Simulation summary

## rock-salt magnesium oxide, +1.6% uniaxial deformation along [001]
rigid-ion Morse (force field) results
strain energy per atom: 1.698 meV per atom
uniaxial tensile stress (negative in compression): 3.472 GPa

## rock-salt lanthanum monosulfide (Fm-3m)
GGA-PBE results
V/N: 25.6 Å³/atom
experiment: volume = 24.24 Å³/atom (diffraction)

## δ′-dititanium nitride (I4_1/amd)
GGA-PBE results
density of electronic states g(E) within roughly 0.2 eV on either side of the Fermi level: 0.422 states/eV per atom

## Ga4SbN3 (P-43m)
PET-OMAD-S (machine-learned potential) results
bulk modulus: 117 GPa

## tetragonal InAl2P2As (I-4m2), (001)-plane biaxial strain: +3%, cell clamped out of plane
HSE06@PBE results
calculated energy band gap: 2.17 eV

## hexagonal TiTaCu2 (P-6m2)
PET-OMAD-S (machine-learned potential) results
remark: without LO-TO splitting
highest phonon wavenumber at q = 0 (without LO–TO splitting): 234 cm^-1

## tetragonal W2RhAl5 (P4/mmm)
r²SCAN results
remark: without LO-TO splitting
highest phonon wavenumber at q = 0 (without LO–TO splitting): 380 cm^-1

## Ga2Se3 (C2/m)
optB88-vdW results
calculated energy band gap: 0.00 eV
experiment: Ga2Se3 (phase not stated): band gap = 1.98 eV